Crystal & Symmetry & Case & Theory & Remark & Result & measured \\
\hline
O5 Sn1 W1 & No. 107 & - & MACE-MPA-0 (machine-learned potential) & - & average volume per atom 19.4 Å³ per atom & - \\
1T-TaSe2 & P-3m1 & -1.5% biaxial strain in the (0001) plane & PBE+D3(BJ) & - & lattice parameter along the a axis 3.387 Å; c 6.193 Å; density ρ 9.149 g/cc; average nearest-neighbor distance 2.587 Å; minimum first-shell distance around Se 2.587 Å; maximum distance from Se to its first-shell neighbors 2.587 Å & unstrained TaSe2 (1T, P-3m1): density 8.569 g/cm³; unstrained TaSe2 (P-3m1): a = 3.47, c = 6.256 Å (3 K, neutron powder diffraction) \\
WSi & Cmmm & - & LDA & - & N(E) within ~0.2 eV of E$_{F}$ 0.569 states/eV per atom & - \\
Bi1 Li2 S4 Sc1 & No. 12 & - & PET-MAD-S 1.6+D3(BJ) (machine-learned potential) & - & ΔE$_{f}$ -1.53 eV/atom & - \\
Ge2 S1 Se1 & No. 166 & - & optB88-vdW & doubtful: the gap is so narrow that the bands may be inverted & hole eff. mass (directional harmonic avg.) 0.057 m0 & - \\
Co1 Ge1 Ni1 Si1 & No. 25 & +1.6% uniaxial strain along [001] & GGA-PBEsol & - & average volume per atom 11.9 Å³ per atom & - \\
As3 In5 P2 & No. 160 & - & GFN1-xTB (tight binding) & - & average volume per atom 27.4 Å³ per atom & - \\
Al3 As2 In2 Sb3 & No. 8 & - & GGA-PBEsol & - & average volume per atom 28.4 Å³ per atom & - \\
cristobalite-type boron orthophosphate & No. 82 & -2% biaxial strain in the (001) plane & GGA-PBE & - & static dielectric constant κ 5.0 & - \\
Bi1 O3 V1 & No. 160 & - & HSE06 & - & maximum atom-resolved spin moment 1.524 μ_B & - \\
delta-WN & P-6m2 & +1.2% uniaxial strain along [1-100] & LDA & without LO-TO splitting & highest phonon wavenumber at q = 0 (without LO–TO splitting) 492 cm^-1 & - \\
ZrSi3O8 & C2/m & - & GGA-PBE & - & ΔE$_{f}$ -2.68 eV/atom & - \\